Computed values

Calculations on SnGe [P63/mmc] with DFT (PBE) (remark: doubtful) yield an electronic density of states near the Fermi level (within about 0.2 eV) of 0.494 states/eV per atom. Calculations on AlB2N3 [Cmc21, No. 36] with DFT (PBEsol) yield a computed direct band gap of 4.294 eV. With MS2, we obtain for SnWO5 [Cc] a cell volume per atom of 12 Å³/atom. Calculations on LiFeP [P4/nmm] (+4.5% uniaxial strain along [110]) with TPSS yield a computed band gap E_g of 0.0 eV. Calculations on PtH4 [I41md, No. 109] (+2% biaxial (001) strain at constant perpendicular cell length) with GW (G₀W₀@PBE) yield a computed band gap E_g of 3.7 eV. With DFT (PBE), we obtain for La2FeAlO6 [P4/mmm, No. 123] (5 GPa) (remark: doubtful) a largest local magnetic moment (spin contribution) of 2.089 Bohr magnetons. Calculations on AuBr [P42/ncm] (-2.25% uniaxial strain along [100], other dimensions held) with HSE06@PBE yield a computed band gap E_g of 2.3 eV. With DFT (PBE), we obtain for ordered V3Al0.5In0.5 [Pm-3, No. 200] an electronic density of states near the Fermi level (within about 0.2 eV) of 1.668 states/eV per atom, a near-E_F spin polarization of -15.43 % and a largest local magnetic moment (spin contribution) of 0.311 Bohr magnetons. Calculations on loellingite FeAs2 with DFT (PBEsol) yield a softest optical mode frequency at q = 0 (negative if unstable) of 129.2 cm-1. Calculations on ZrTiVSi3 [Amm2, No. 38] (+0.75% shear deformation between [001] and [010]) with AM05 yield an electronic density of states near the Fermi level (within about 0.2 eV) of 0.478 states/eV per atom, an elastic strain energy of 0.314 meV atom⁻¹ and a shear component of the stress tensor of 0.892 GPa. With MACE-MPA-0 (machine-learned potential), we obtain for SrSc2TiO6 [Pmc21] (remark: without LO-TO splitting) a maximum zone-center phonon frequency (no LO-TO splitting) of 677 cm-1. Calculations on Li8PbO6 [R-3] (-3% biaxial strain in the (11-20) plane) with DFT (PBEsol) yield a cell volume per atom of 9 Å³/atom. Experiment gives unstrained Li8PbO6 (R-3) a volume of 9.24 Å³/atom (diffraction). With DFT (r2SCAN), we obtain for NbW2MoS8 [P3m1] (remark: doubtful) an electronic density of states near the Fermi level (within about 0.4 eV) of 0.181 states/eV per atom. With DFT (PBE), we obtain for Ni5Te8 [P-3m1] (+0.8% biaxial strain in the (11-20) plane) an a-axis lattice constant of 7.883 Å, a c-axis lattice parameter of 5.381 Å, a density ρ of 7.589 g/cc, a ⟨d_NN⟩ of 2.616 Å, a distance from tellurium to the closest atom in its first coordination shell of 2.609 Å and a longest Te–neighbour distance in the first coordination sphere of 2.673 Å. With DFT-LDA, we obtain for IrAg3N [Pm-3m, No. 221] an electronic density of states near the Fermi level (within about 0.2 eV) of 0.778 states/eV per atom. With DFT (PBEsol), we obtain for ZrZnP [P-62m, No. 189] an electronic density of states near the Fermi level (within about 0.2 eV) of 0.572 states/eV per atom. Calculations on RbAu4In6 [P-6m2, No. 187] with SevenNet-l3i5 (machine-learned potential) yield a cell volume per atom of 25 Å³/atom. In experiments on it, the volume is 23.05 Å³/atom (293 K, diffraction). Calculations on AuPtCd2Pb2 [F222] with AM05 (remark: without LO-TO splitting) yield a maximum zone-center phonon frequency (no LO-TO splitting) of 172 cm-1. Calculations on SnBrCl [P4/nmm, No. 129] with DFT (PBE) yield a cell volume per atom of 30 Å³/atom. Calculations on LiNbO3-type InFeO3 [R3c, No. 161] with DFT (r2SCAN) (remark: not the ground state) yield a magnetic moment per atom of 1.0 Bohr magnetons per atom. With DFT (PBEsol), we obtain for ZrO2 [Pca21, No. 29] (+2% isotropic strain within the (100) plane) a softest optical mode frequency at q = 0 (negative if unstable) of 116.7 cm-1, an orientationally averaged electronic relative permittivity ε_r,∞ of 5.546 and a long-wavelength refractive index n_∞ averaged over polarisation directions of 2.355. As measured, unstrained ZrO2 (phase not stated) has an electronic permittivity of 4.8 (from refractive index squared) and a refractive index of 2.2 (at 633 nm). Calculations on ordered Cd0.25Hg0.25Zn0.5Se [P3m1, No. 156] (ordered P3m1 structure with 10% unlike-atom pairs) with HSEsol yield a computed band gap E_g of 1.0 eV. Calculations on cubic LiRhO2 with PBE0@PBE yield a computed direct band gap of 3.956 eV. Calculations on Te2MoO9 [Cmmm] with MACE-MPA-0 (machine-learned potential) yield a Hill-averaged shear modulus G_H of 91.10 GPa, a Young's modulus (Voigt–Reuss–Hill average) of 222.1 GPa, a Poisson's ratio (Hill) of 0.219, a polycrystalline longitudinal sound velocity of 7.473 km/s, a transverse wave speed c_T in a polycrystalline solid of 4.483 km/s and a Debye temperature Θ_D from the average sound velocity of 597.2 K.